Relaxed structures from a DFT study of interstitial Pd in Cu2O (Pn-3m)

They can include metastable forms and reference structures, such as a clean host or a free molecule. Learned potentials proposed many of the starting structures, and made any amorphous part.

A periodic cell (Cu80O40Pd, charge -1, atomic moments summing to 1 μB), relaxed in r2SCAN:
121
Lattice="4.2466 8.4931 8.4931 8.4931 -4.2466 8.4931 4.2466 8.4931 -8.4931" pbc="T T T"
Cu 6.455 6.44 -4.237
Cu 4.307 8.494 -4.195
Cu 6.377 10.593 -4.144
O 5.419 5.34 -3.183
O 5.362 9.496 -3.079
Cu 8.775 6.142 -2.287
Cu 4.195 6.289 -2.171
Cu 6.634 8.432 -2.155
Cu 2.191 4.308 -2.067
Cu 6.489 4.268 -2.133
Cu 8.403 10.619 -1.842
Cu 6.363 12.574 -1.849
O 7.793 7.245 -1.24
O 3.28 3.22 -1.061
O 7.334 11.57 -0.673
Cu 4.54 8.267 -0.502
O 6.128 9.115 -0.161
Cu 6.384 2.216 -0.056
Cu 6.603 6.312 -0.137
Cu 8.699 8.394 -0.07
Cu 2.163 2.182 -0.025
Cu 4.306 4.346 -0.018
Cu 8.594 4.293 0.016
Cu 10.712 6.375 -0.045
Cu 0.081 0.028 0.052
Cu 10.542 10.67 0.07
Cu 8.449 12.757 0.15
Cu 5.955 10.882 0.687
O 5.179 1.232 0.923
O 5.336 5.503 0.978
O 1.114 1.144 1.081
O 9.621 5.392 1.083
O 9.447 9.627 1.123
O 9.576 13.904 1.058
Cu 6.609 8.446 1.521
Cu 4.172 2.236 2.102
Cu 6.301 4.404 2.104
Cu 4.199 6.447 2.113
Cu 12.727 6.422 2.108
Cu 8.479 6.471 2.063
Cu 10.564 12.786 2.132
Cu 2.164 0.075 2.155
Cu 6.102 0.272 2.177
Cu 8.412 2.307 2.193
Cu 10.638 4.323 2.178
Cu 10.549 8.568 2.151
Cu 8.418 10.704 2.242
Cu 8.5 14.925 2.151
O 7.326 7.558 3.023
O 3.266 -0.978 3.191
O 11.687 3.237 3.232
O 7.276 3.315 3.233
O 11.629 7.461 3.157
Cu 5.936 10.365 3.209
O 11.528 11.64 3.201
O 3.149 3.208 3.286
O 7.377 11.743 3.368
Cu 6.347 6.46 4.138
Cu 10.597 6.39 4.247
Cu 8.438 8.476 4.171
Cu 12.746 12.566 4.213
Cu 10.641 2.179 4.318
Cu 4.262 4.276 4.289
Cu 8.413 4.349 4.251
Cu 12.716 8.359 4.341
Cu 10.499 10.553 4.269
Cu 8.526 12.748 4.347
Cu 4.215 0.119 4.354
Cu 8.316 0.25 4.416
Cu 6.263 2.258 4.379
O 5.397 9.635 5.017
O 9.543 5.332 5.329
O 5.387 5.353 5.267
O 9.513 9.425 5.336
O 9.588 1.128 5.403
O 5.245 1.174 5.485
O 13.795 9.3 5.497
Cu 8.617 -2.124 6.184
Cu 6.373 8.575 6.154
Cu 8.45 6.416 6.335
Cu 6.393 0.057 6.436
Cu 10.561 4.218 6.382
Cu 6.388 4.284 6.388
Cu 12.734 6.337 6.423
Cu 4.34 6.368 6.388
Cu 10.611 8.415 6.424
Cu 8.548 10.598 6.379
Cu 15.021 12.579 6.354
Cu 8.474 2.152 6.461
Cu 12.803 10.502 6.469
O 7.54 -1.121 7.315
O 7.357 7.518 7.323
O 11.568 3.063 7.399
O 11.804 11.705 7.431
O 7.392 3.219 7.508
O 11.725 7.445 7.519
O 16.051 11.628 7.533
Cu 6.371 6.444 8.444
Cu 8.392 8.606 8.383
Cu 8.515 -0.053 8.46
Cu 12.787 8.624 8.516
Cu 10.55 2.077 8.568
Cu 8.489 4.267 8.552
Cu 14.904 10.682 8.608
Cu 10.829 6.312 8.705
O 9.472 1.017 9.625
O 9.588 5.268 9.631
O 13.769 9.735 9.68
Pd 12.656 4.959 10.285
Cu 8.387 2.103 10.646
Cu 8.525 6.401 10.619
Cu 12.626 7.373 10.619
Cu 10.554 -0.007 10.708
Cu 10.401 4.032 10.766
Cu 14.843 8.609 10.756
O 11.539 2.989 11.834
O 11.3 7.855 11.928
Cu 10.631 6.339 12.698
Cu 12.689 4.171 12.758
Cu 10.566 1.884 12.911
O 9.762 5.015 13.64

A periodic cell (Cu80O40Pd), relaxed in r2SCAN:
121
Lattice="4.2466 8.4931 8.4931 8.4931 -4.2466 8.4931 4.2466 8.4931 -8.4931" pbc="T T T"
Cu 6.391 6.409 -4.232
Cu 6.365 10.584 -4.231
O 5.337 5.339 -3.154
O 5.281 9.533 -3.183
Cu 8.35 6.54 -2.212
Cu 6.377 4.248 -2.103
Cu 4.24 6.392 -2.121
Cu 6.335 8.524 -2.062
Cu 8.464 10.703 -2.061
Cu 6.454 12.865 -2.033
O 3.111 3.172 -1.018
O 7.381 7.476 -0.965
O 7.452 11.733 -0.937
Cu 12.525 4.354 -0.17
Cu 8.781 14.624 -0.189
Cu 2.057 2.041 -0.02
Cu 4.232 4.178 0.033
Cu 8.449 4.263 0.005
Cu 6.376 6.318 0.048
Cu 10.541 6.429 -0.015
Cu 4.253 8.475 -0.007
Cu 6.389 10.601 0.03
Cu 8.51 8.474 0.082
Cu 10.622 10.601 0.081
Cu 8.658 12.33 0.377
O 1.009 0.9 0.973
O 5.365 1.042 1.099
O 5.334 5.212 1.078
O 9.538 5.315 1.058
O 5.35 9.49 1.062
O 9.63 9.469 1.149
O 9.74 13.705 1.278
Cu 2.119 -0.079 2.064
Cu 8.646 2.088 2.12
Cu 2.172 4.169 2.102
Cu 6.43 4.169 2.126
Cu 10.618 4.228 2.085
Cu 12.758 6.228 2.088
Cu 4.278 6.324 2.092
Cu 4.296 2.091 2.168
Cu 8.505 6.353 2.162
Cu 10.708 8.384 2.167
Cu 6.396 8.45 2.154
Cu 8.582 10.528 2.24
Cu 6.534 12.715 2.16
Cu 10.726 12.506 2.255
Cu 8.623 14.77 2.332
O 3.223 -1.043 3.178
O 3.206 3.139 3.216
O 7.522 3.113 3.165
O 11.679 3.164 3.158
O 11.768 7.303 3.208
O 7.462 7.417 3.234
O 11.785 11.408 3.272
O 7.505 11.612 3.276
Cu 12.693 12.743 4.143
Cu 4.209 0.099 4.234
Cu 8.501 4.235 4.242
Cu 12.716 4.233 4.239
Cu 8.599 0.1 4.309
Cu 6.385 2.166 4.257
Cu 10.612 2.191 4.3
Cu 4.238 4.245 4.262
Cu 10.625 6.33 4.271
Cu 6.361 6.379 4.274
Cu 12.804 8.4 4.26
Cu 8.486 8.465 4.336
Cu 6.381 10.602 4.32
Cu 8.53 12.717 4.33
Cu 10.641 10.471 4.36
O 13.534 14.155 4.96
O 5.244 1.182 5.308
O 9.496 5.338 5.328
O 5.255 5.355 5.301
O 13.818 9.53 5.286
O 5.253 9.576 5.334
O 9.556 1.196 5.43
O 9.517 9.506 5.438
Pd 3.912 6.684 6.136
Cu 14.533 13.12 6.08
Cu 8.424 -2.049 6.325
Cu 12.719 10.566 6.34
Cu 10.585 0.04 6.427
Cu 6.306 0.112 6.356
Cu 8.421 2.239 6.439
Cu 10.575 4.274 6.369
Cu 8.461 6.423 6.391
Cu 12.775 6.384 6.394
Cu 6.238 8.437 6.438
Cu 8.437 10.596 6.447
Cu 6.249 4.364 6.484
Cu 10.646 8.481 6.472
O 15.417 12.125 7.29
O 7.333 -1.005 7.383
O 11.656 3.213 7.411
O 11.687 11.653 7.418
O 7.336 3.274 7.513
O 7.426 7.462 7.49
O 11.792 7.475 7.499
Cu 8.46 -0.026 8.447
Cu 14.77 10.759 8.363
Cu 10.65 2.092 8.465
Cu 8.515 4.27 8.52
Cu 10.727 6.383 8.522
Cu 8.53 8.507 8.517
Cu 12.903 8.525 8.528
Cu 10.643 10.606 8.51
Cu 6.832 6.261 8.804
O 9.627 0.949 9.477
O 9.628 5.322 9.546
O 14.023 9.564 9.566
Cu 8.596 1.935 10.631
Cu 10.665 4.212 10.569
Cu 8.603 6.407 10.642
Cu 12.861 6.356 10.634
Cu 10.758 8.522 10.61
O 11.713 3.156 11.626
O 11.889 7.523 11.661
Cu 10.64 6.566 12.603
Cu 10.593 2.103 12.66
Cu 12.712 4.305 12.681

A periodic cell (Cu80O40Pd), relaxed in r2SCAN:
121
Lattice="4.2466 8.4931 8.4931 8.4931 -4.2466 8.4931 4.2466 8.4931 -8.4931" pbc="T T T"
Cu 4.274 8.496 -8.445
Cu 6.387 6.314 -4.281
Cu 4.247 8.448 -4.31
Cu 6.342 10.572 -4.232
O 5.312 9.458 -3.207
O 5.388 5.251 -3.146
Cu 6.391 8.404 -2.163
Cu 8.556 10.412 -2.169
Cu 2.239 4.238 -2.061
Cu 4.28 6.323 -2.145
Cu 6.439 12.662 -2.125
Cu 6.287 4.109 -1.988
Cu 8.193 5.916 -1.973
O 7.446 7.356 -1.094
O 7.523 11.543 -1.136
O 3.282 3.156 -1.005
Cu 10.713 6.382 -0.054
Cu 4.25 8.482 -0.06
Cu 6.418 10.542 -0.056
Cu 2.152 2.144 0.026
Cu 6.344 6.377 0.019
Cu 8.52 8.395 -0.024
Cu 10.569 10.541 -0.004
Cu 8.532 12.62 -0.029
Cu 8.412 4.124 0.091
Cu 4.276 4.281 0.059
O 9.586 5.287 0.937
O 5.315 9.528 1.014
O 9.561 13.72 1.04
O 5.07 0.916 1.077
O 1.043 1.13 1.082
O 5.263 5.393 1.142
O 9.532 9.475 1.071
Cu 10.614 4.239 2.044
Cu 8.546 6.352 2.02
Cu 2.097 0.003 2.089
Cu 4.115 2.072 2.132
Cu 8.434 2.11 2.135
Cu 6.394 8.476 2.062
Cu 8.5 10.573 2.124
Cu 8.49 14.802 2.086
Cu 6.302 4.26 2.155
Cu 12.757 6.439 2.171
Cu 4.211 6.505 2.172
Cu 10.642 8.514 2.172
Cu 6.404 12.732 2.17
Cu 10.607 12.718 2.178
O 3.153 -1.139 3.067
O 11.669 3.167 3.107
O 7.483 7.413 3.091
O 7.326 3.139 3.193
O 3.144 3.171 3.229
O 7.486 11.661 3.205
O 11.731 7.509 3.253
O 11.691 11.839 3.361
Cu 4.402 -0.338 4.201
Cu 10.669 2.118 4.24
Cu 4.254 4.226 4.239
Cu 8.467 4.195 4.171
Cu 6.426 6.359 4.155
Cu 10.645 6.381 4.213
Cu 8.52 8.466 4.183
Cu 8.605 0.05 4.278
Cu 6.332 2.01 4.256
Cu 12.784 8.563 4.331
Cu 6.382 10.637 4.26
Cu 10.64 10.671 4.31
Cu 8.568 12.692 4.279
O 5.359 5.313 5.219
O 9.567 5.26 5.19
O 5.372 0.819 5.287
O 9.558 9.517 5.271
O 5.26 9.65 5.333
O 9.681 1.063 5.378
O 13.874 9.577 5.408
Pd 6.336 -2.447 5.683
O 13.217 12.938 5.717
Cu 8.469 6.302 6.237
Cu 6.343 4.188 6.288
Cu 10.627 4.221 6.275
Cu 12.777 6.32 6.335
Cu 6.309 8.486 6.296
Cu 10.659 8.48 6.317
Cu 6.547 -0.013 6.443
Cu 8.527 2.081 6.376
Cu 4.336 6.29 6.382
Cu 8.539 10.576 6.379
Cu 8.662 -1.934 6.498
Cu 12.679 10.498 6.502
Cu 14.655 12.224 6.623
O 7.352 7.325 7.279
O 7.338 3.077 7.359
O 11.691 3.178 7.354
O 11.745 7.433 7.373
O 11.555 11.497 7.595
O 16.076 11.515 7.559
O 7.642 -0.902 7.651
Cu 8.425 4.182 8.33
Cu 10.631 6.339 8.332
Cu 6.349 6.268 8.413
Cu 8.347 8.38 8.403
Cu 10.657 2.22 8.532
Cu 12.778 8.48 8.483
Cu 10.443 10.462 8.582
Cu 14.95 10.496 8.602
Cu 8.632 0.197 8.71
O 9.508 5.275 9.318
O 13.783 9.519 9.624
O 9.645 1.301 9.758
Cu 8.402 6.296 10.412
Cu 10.529 4.276 10.516
Cu 12.857 6.473 10.523
Cu 10.649 8.598 10.54
Cu 10.649 0.124 10.75
Cu 8.487 2.282 10.799
O 11.87 7.645 11.522
O 11.597 3.313 11.691
Cu 10.454 6.386 11.805
Cu 8.792 4.738 12.334
Cu 10.648 2.157 12.787
Cu 12.504 4.483 12.81

A periodic cell (Cu36O18Pd), relaxed in r2SCAN with forces of up to 0.17 eV/Å left:
55
Lattice="0 -4.2466 -8.4931 -8.4931 0 4.2466 -4.2466 8.4931 0" pbc="T T T"
Cu -0.011 -4.202 -8.409
O -3.513 1.42 -7.069
Cu -4.145 -2.002 -6.507
Cu -6.474 4.511 -6.372
Cu -4.531 2.548 -6.088
Cu -2.473 0.294 -5.956
O -5.204 -1.088 -5.306
O -1.256 -0.958 -5.283
O -9.629 3.088 -5.199
O -5.574 3.616 -5.049
Cu -7.904 -0.236 -4.545
Cu -6.262 -2.168 -4.228
Cu -2.209 -2.082 -4.19
Cu -8.55 4.19 -4.197
Cu -4.227 -0.039 -4.122
Cu -6.459 2.283 -4.148
Cu -4.238 4.4 -4.059
Pd -10.216 0.07 -3.966
Cu -10.895 2.436 -3.984
O -7.371 1.003 -3.22
O -7.44 5.242 -3.163
O -7.488 -3.028 -3.133
O -3.12 1.079 -3.138
Cu -8.683 -1.893 -2.25
Cu -8.64 1.993 -2.274
Cu -6.32 -0.042 -2.144
Cu -2.073 -0.048 -2.109
Cu -4.09 2.225 -2.077
Cu -6.301 4.304 -2.06
Cu -10.68 4.353 -2.079
Cu -8.498 6.311 -2.122
Cu -4.143 6.333 -1.964
O -9.562 3.183 -1.169
O -5.303 -1.121 -1.057
O -5.099 3.364 -1.033
O -5.286 7.405 -0.987
Cu -1.867 1.896 -0.302
Cu -8.441 -0.041 -0.138
Cu -4.207 -0.003 -0.089
Cu -6.119 2.143 -0.114
Cu -8.474 4.214 -0.074
Cu -10.581 2.188 0.023
Cu -6.415 6.362 0.047
Cu -10.541 6.317 0.075
Cu -4.307 4.491 0.21
O -7.103 0.851 0.751
O -3.155 1.183 0.838
O -7.459 5.255 1.095
O -11.517 5.285 1.242
Cu -8.149 1.888 1.825
Cu -6.253 -0.141 2.044
Cu -10.327 4.063 1.973
Cu -6.273 4.193 2.061
Cu -8.557 6.21 2.267
O -9.16 2.929 2.91

A periodic cell (Cu36O18Pd, charge -1, atomic moments summing to 1 μB), relaxed in r2SCAN with forces of up to 0.12 eV/Å left:
55
Lattice="0 -4.2466 -8.4931 -8.4931 0 4.2466 -4.2466 8.4931 0" pbc="T T T"
O -3.223 1.178 -7.363
Cu -2.087 -0.05 -6.593
Cu -4.311 -2.043 -6.456
Cu -6.515 4.308 -6.435
Cu -4.326 2.23 -6.293
O -0.981 -1.18 -5.646
O -5.346 -0.914 -5.405
O -5.503 3.275 -5.324
O -9.546 3.294 -5.241
Cu -3.886 -0.088 -4.594
Cu -2.04 -2.176 -4.494
Cu -6.242 -2.105 -4.334
Cu -8.438 0.194 -4.305
Cu -8.461 4.403 -4.258
Cu -4.342 4.372 -4.323
Cu -10.615 2.21 -4.184
Cu -12.621 4.184 -4.152
Cu -2.803 2.453 -3.973
Cu -5.434 1.914 -3.859
O -2.343 0.524 -3.736
O -7.331 1.31 -3.335
O -7.143 -3.274 -3.24
O -7.341 5.446 -3.249
Cu -8.312 -2.239 -2.295
Cu -3.869 0.766 -2.306
Cu -4.176 -1.929 -2.248
Cu -1.714 -0.335 -2.249
Cu -6.408 0.198 -2.178
Cu -8.546 2.039 -2.132
Cu -10.552 4.051 -2.079
Pd -4.255 3.127 -1.975
Cu -6.622 4.413 -1.904
Cu -4.256 6.199 -1.874
O -5.39 -1.019 -1.188
O -9.749 2.843 -0.96
O -5.291 7.296 -0.77
O -5.87 3.456 -0.532
Cu -8.557 -0.07 -0.21
Cu -2.337 2.234 -0.235
Cu -10.703 6.499 -0.085
Cu -4.366 -0.009 -0.02
Cu -8.767 4.066 0.012
Cu -6.577 6.341 0.138
Cu -6.77 2.088 0.232
Cu -4.52 4.415 0.281
O -3.285 1.126 0.945
O -7.764 5.252 1.037
O -11.75 5.492 0.992
O -7.731 0.851 1.185
Cu -10.584 4.406 1.992
Cu -6.586 4.286 2.103
Cu -8.675 6.442 2.078
Cu -6.469 -0.016 2.191
Cu -8.604 2.118 2.225
O -9.578 3.361 3.184

A periodic cell (Cu36O18Pd), relaxed in r2SCAN with forces of up to 0.18 eV/Å left:
55
Lattice="0 -4.2466 -8.4931 -8.4931 0 4.2466 -4.2466 8.4931 0" pbc="T T T"
O -3.133 1.072 -7.501
Cu -2.139 0.028 -6.354
Cu -4.163 2.161 -6.419
Cu -4.458 -2.09 -6.273
Cu -6.356 4.246 -6.269
O -9.482 3.164 -5.403
O -1.052 -1.006 -5.28
O -5.496 -0.904 -5.337
O -5.247 3.145 -5.29
Cu -10.483 2.025 -4.352
Cu -2.12 -2.096 -4.273
Cu -4.357 0.076 -4.279
Cu -6.404 2.073 -4.306
Cu -8.484 4.214 -4.273
Cu -6.495 -2.02 -4.236
Cu -4.168 4.174 -4.239
Cu -12.601 4.283 -4.229
Cu -8.707 -0.258 -3.942
O -7.508 1.012 -3.262
O -3.253 1.108 -3.238
O -7.424 5.314 -3.246
O -7.37 -3.176 -3.067
Cu -4.261 -2.098 -2.214
Cu -6.431 -0.023 -2.181
Cu -2.141 0.037 -2.232
Cu -8.479 2.11 -2.157
Cu -6.384 4.22 -2.187
Cu -4.064 6.372 -2.233
Cu -4.362 2.049 -2.091
Cu -8.484 -2.136 -2.029
Cu -10.535 4.245 -2.041
Cu -2.486 3.896 -1.842
O -0.769 -0.836 -1.339
O -5.385 -1.114 -1.133
O -9.431 3.193 -1.013
O -5.4 3.165 -1.037
Cu -8.259 4.487 -0.337
Cu -6.062 6.611 -0.292
Cu -4.396 -0.01 -0.039
Cu -8.494 0.07 0.031
Cu -4.288 4.238 0.005
Cu -10.556 2.174 0.051
Cu -6.478 2.197 0.096
Cu -10.476 6.213 0.061
Cu -2.458 1.888 0.278
O -7.174 5.633 0.733
O -11.563 5.129 1.119
O -7.492 1.109 1.175
O -3.501 0.859 1.342
Cu -8.263 6.721 1.846
Cu -6.153 4.528 1.879
Cu -6.372 0.014 2.148
Pd -8.628 4.346 2.106
Cu -8.694 1.88 2.369
O -9.824 2.854 3.508

A periodic cell (Cu36O18Pd, charge +2, net moment 2 μB), relaxed in HSE06 with forces of up to 0.16 eV/Å left:
55
Lattice="0 -4.2466 -8.4931 -8.4931 0 4.2466 -4.2466 8.4931 0" pbc="T T T"
Cu -0.278 -3.969 -8.26
O -3.129 1.155 -7.577
Cu -4.165 2.226 -6.469
Cu -6.363 4.263 -6.368
Cu -4.328 -2.203 -6.267
Cu -2.246 0.152 -6.32
O -9.263 2.894 -5.594
O -5.216 3.25 -5.335
O -5.36 -1.124 -5.163
O -1.331 -0.798 -5.046
Cu -10.382 1.847 -4.503
Cu -8.203 3.976 -4.471
Cu -6.28 2.153 -4.288
Cu -2.169 2.153 -4.258
Pd -10.618 4.273 -4.267
Cu -8.485 0.007 -4.25
Cu -4.263 -0.004 -4.192
Cu -4.219 4.299 -4.165
Cu -2.277 -2.079 -4.135
Cu -6.594 -1.816 -3.982
O -3.178 1.071 -3.167
O -7.449 1.159 -3.24
O -7.519 5.163 -3.234
O -7.707 -2.879 -2.897
Cu -8.593 2.202 -2.214
Cu -6.379 4.196 -2.159
Cu -8.589 6.272 -2.199
Cu -6.41 0.093 -2.135
Cu -2.09 0.058 -2.087
Cu -4.234 2.129 -2.123
Cu -4.127 6.478 -2.044
Cu -10.867 4.489 -1.851
Cu -8.779 -1.844 -1.849
O -9.707 3.239 -1.151
O -5.355 -1.076 -1.148
O -5.292 3.185 -1.077
O -5.203 7.582 -1.009
Cu -8.449 4.136 -0.155
Cu -4.247 -0.035 -0.082
Cu -4.215 4.269 -0.054
Cu -6.209 6.333 -0.118
Cu -6.309 2.101 0.002
Cu -2.195 2.111 0.042
Cu -10.601 6.37 -0.003
Cu -8.536 0.116 0.139
O -7.165 5.054 0.787
O -7.268 1.005 1.13
O -3.269 1.025 1.093
O -11.604 5.336 1.149
Cu -6.097 -0.244 1.819
Cu -8.206 6.096 1.843
Cu -6.245 4.113 2.065
Cu -10.547 4.165 2.133
Cu -8.369 2.042 2.21
O -9.511 3.092 3.236

A periodic cell (Cu36O18Pd, charge +1, net moment 1 μB), relaxed in HSE06 with forces of up to 0.17 eV/Å left:
55
Lattice="0 -4.2466 -8.4931 -8.4931 0 4.2466 -4.2466 8.4931 0" pbc="T T T"
Cu -0.289 -3.986 -8.234
O -3.128 1.162 -7.569
Cu -4.168 2.234 -6.464
Cu -6.368 4.264 -6.366
Cu -4.332 -2.207 -6.267
Cu -2.245 0.151 -6.32
O -9.258 2.884 -5.583
O -5.23 3.242 -5.327
O -5.366 -1.125 -5.167
O -1.332 -0.804 -5.048
Cu -10.39 1.862 -4.504
Cu -8.203 3.992 -4.482
Cu -8.486 0.006 -4.252
Cu -6.283 2.136 -4.28
Pd -10.631 4.289 -4.292
Cu -4.27 -0.008 -4.195
Cu -2.176 2.145 -4.249
Cu -4.234 4.292 -4.156
Cu -2.273 -2.083 -4.134
Cu -6.587 -1.818 -3.968
O -7.45 1.145 -3.228
O -3.186 1.06 -3.166
O -7.511 5.164 -3.229
O -7.708 -2.871 -2.9
Cu -8.587 2.191 -2.199
Cu -6.372 4.199 -2.161
Cu -8.588 6.266 -2.202
Cu -6.407 0.085 -2.124
Cu -2.095 0.055 -2.084
Cu -4.232 2.13 -2.122
Cu -4.125 6.486 -2.04
Cu -8.772 -1.851 -1.843
Cu -10.879 4.465 -1.836
O -5.338 -1.075 -1.151
O -9.697 3.217 -1.129
O -5.281 3.197 -1.078
O -5.21 7.582 -1.009
Cu -4.226 -0.027 -0.093
Cu -8.453 4.14 -0.149
Cu -6.214 6.338 -0.119
Cu -6.3 2.108 -0.009
Cu -2.193 2.129 0.034
Cu -4.207 4.276 -0.048
Cu -10.6 6.362 -0.007
Cu -8.532 0.109 0.131
O -7.167 5.06 0.787
O -7.272 1.02 1.103
O -3.259 1.041 1.088
O -11.619 5.334 1.154
Cu -6.071 -0.236 1.778
Cu -8.213 6.103 1.838
Cu -6.25 4.115 2.065
Cu -10.549 4.171 2.124
Cu -8.366 2.042 2.2
O -9.507 3.098 3.22

A periodic cell (Cu36O18Pd), relaxed in HSE06:
55
Lattice="0 -4.2466 -8.4931 -8.4931 0 4.2466 -4.2466 8.4931 0" pbc="T T T"
Cu -0.237 -3.999 -8.283
O -3.141 1.145 -7.566
Cu -4.181 2.199 -6.461
Cu -6.352 4.248 -6.383
Cu -4.344 -2.202 -6.253
Cu -2.24 0.137 -6.339
O -9.275 2.915 -5.598
O -5.25 3.189 -5.326
O -5.37 -1.081 -5.185
O -1.324 -0.814 -5.071
Cu -10.412 1.888 -4.501
Cu -8.114 3.945 -4.486
Cu -6.292 2.085 -4.263
Pd -10.492 4.378 -4.273
Cu -8.517 0.028 -4.234
Cu -4.274 -0.001 -4.195
Cu -2.181 2.14 -4.229
Cu -4.259 4.268 -4.184
Cu -2.24 -2.097 -4.142
Cu -6.627 -1.73 -3.967
O -3.187 1.047 -3.154
O -7.459 1.137 -3.175
O -7.461 5.156 -3.225
O -7.7 -2.894 -2.904
Cu -8.602 2.204 -2.184
Cu -8.562 6.255 -2.216
Cu -2.096 0.039 -2.083
Cu -6.396 0.082 -2.081
Cu -4.233 2.114 -2.108
Cu -6.348 4.19 -2.148
Cu -4.146 6.46 -2.076
Cu -8.76 -1.859 -1.867
Cu -10.893 4.45 -1.832
O -5.296 -1.084 -1.144
O -9.709 3.219 -1.101
O -5.28 3.178 -1.059
O -5.201 7.565 -1.032
Cu -4.211 -0.026 -0.067
Cu -8.469 4.148 -0.129
Cu -6.224 6.352 -0.129
Cu -6.316 2.103 0.004
Cu -2.187 2.145 0.043
Cu -4.205 4.261 -0.043
Cu -10.594 6.363 -0.023
Cu -8.535 0.112 0.105
O -7.183 5.086 0.783
O -7.304 1.025 1.101
O -3.254 1.059 1.103
O -11.643 5.324 1.107
Cu -6.119 -0.233 1.793
Cu -8.232 6.122 1.843
Cu -10.573 4.184 2.105
Cu -6.271 4.151 2.067
Cu -8.389 2.057 2.2
O -9.529 3.12 3.205

A periodic cell (Cu36O18Pd, charge -1, net moment 1 μB), relaxed in HSE06 with forces of up to 0.21 eV/Å left:
55
Lattice="0 -4.2466 -8.4931 -8.4931 0 4.2466 -4.2466 8.4931 0" pbc="T T T"
Cu -4.336 4.224 -8.307
O -3.273 0.974 -7.315
Cu -2.158 -0.06 -6.287
Cu -4.332 -2.114 -6.244
Cu -4.263 2.098 -6.222
Cu -6.312 4.261 -6.172
O -5.45 -1.011 -5.282
O -1.089 -1.087 -5.193
Cu -6.762 1.859 -5.068
O -5.229 3.197 -5.112
O -9.93 3.513 -4.97
Cu -2.078 1.944 -4.256
Cu -6.47 -2.074 -4.181
Cu -8.542 -0.08 -4.209
Cu -4.246 -0.11 -4.232
Cu -2.099 -2.163 -4.102
Cu -10.786 2.155 -4.088
Cu -4.197 4.277 -4.062
Cu -8.634 4.383 -3.995
O -7.363 1.028 -3.322
O -2.996 0.757 -3.199
O -7.477 -3.153 -3.082
O -7.365 5.27 -3.015
Cu -8.514 1.994 -2.27
Cu -6.364 -0.006 -2.166
Cu -4.032 1.864 -2.203
Cu -10.692 4.207 -2.069
Cu -6.174 4.165 -2.089
Cu -8.511 -2.115 -2.003
Cu -8.484 6.345 -2.007
Cu -2.061 -0.198 -1.934
Cu -4.311 6.352 -1.861
O -9.642 2.996 -1.18
O -5.039 2.966 -1.2
O -5.334 -1.046 -1.018
O -5.414 7.288 -0.706
Cu -8.244 3.931 -0.452
Cu -6.233 2.02 -0.138
Cu -8.487 0.013 0.031
Cu -4.224 0.022 0.033
Cu -4.164 4.096 -0.002
O -6.693 4.745 0.073
Cu -2.175 2.049 0.176
Cu -10.49 6.387 0.223
Cu -6.707 6.579 0.742
O -7.466 1.198 0.983
O -3.229 1.039 1.267
O -11.679 5.395 1.252
Cu -6.152 4.076 1.712
Pd -8.538 4.999 1.812
Cu -8.553 2.213 2.092
Cu -8.556 7.391 2.231
Cu -6.619 0.199 2.262
Cu -10.792 4.175 2.315
O -9.67 3.064 3.294

A periodic cell (Cu36O18Pd, charge +2), relaxed in HSE06 with forces of up to 0.18 eV/Å left:
55
Lattice="0 -4.2466 -8.4931 -8.4931 0 4.2466 -4.2466 8.4931 0" pbc="T T T"
Cu -0.28 -3.983 -8.243
O -3.134 1.155 -7.563
Cu -4.162 2.242 -6.464
Cu -6.377 4.262 -6.369
Cu -4.332 -2.182 -6.276
Cu -2.254 0.142 -6.314
O -9.252 2.896 -5.56
O -5.224 3.255 -5.331
O -5.363 -1.116 -5.157
O -1.316 -0.811 -5.059
Cu -10.4 1.869 -4.494
Cu -8.209 3.984 -4.46
Cu -6.295 2.165 -4.286
Cu -2.179 2.156 -4.259
Pd -10.628 4.309 -4.302
Cu -8.489 0 -4.247
Cu -4.26 0.003 -4.196
Cu -4.215 4.296 -4.167
Cu -2.277 -2.074 -4.144
Cu -6.587 -1.801 -3.968
O -7.44 1.149 -3.242
O -3.174 1.068 -3.165
O -7.507 5.167 -3.236
O -7.683 -2.881 -2.905
Cu -8.58 2.179 -2.198
Cu -6.377 4.198 -2.156
Cu -8.596 6.264 -2.208
Cu -6.41 0.078 -2.134
Cu -2.087 0.056 -2.082
Cu -4.226 2.134 -2.123
Cu -4.128 6.481 -2.042
Cu -8.771 -1.86 -1.865
Cu -10.878 4.451 -1.849
O -5.347 -1.08 -1.149
O -9.689 3.224 -1.142
O -5.286 3.187 -1.077
O -5.203 7.578 -1.001
Cu -4.235 -0.03 -0.094
Cu -8.441 4.13 -0.149
Cu -6.215 6.332 -0.118
Cu -6.319 2.11 -0.009
Cu -2.197 2.114 0.032
Cu -4.22 4.277 -0.046
Cu -10.596 6.363 -0.005
Cu -8.526 0.102 0.136
O -7.173 5.064 0.797
O -7.264 1.011 1.114
O -3.271 1.039 1.091
O -11.61 5.335 1.153
Cu -6.094 -0.265 1.789
Cu -8.223 6.111 1.843
Cu -6.256 4.12 2.075
Cu -10.557 4.155 2.131
Cu -8.365 2.039 2.202
O -9.506 3.086 3.23
